Calculated properties

DFT (PBEsol) run on MgYCo₄ (No. 216) finished: density of states within about 0.4 eV of the Fermi level = 1.156 states/eV per atom, spin polarisation near the Fermi level = -59.39 %, largest spin moment on one atom = 1.298 μB; vs expt.: ordered moment 1 μB (for Co, spontaneous magnetization per Co atom)
HSEsol run on Sr₃Pt₄Zn₄ (No. 121) finished: density of states within about 0.4 eV of the Fermi level = 0.294 states/eV per atom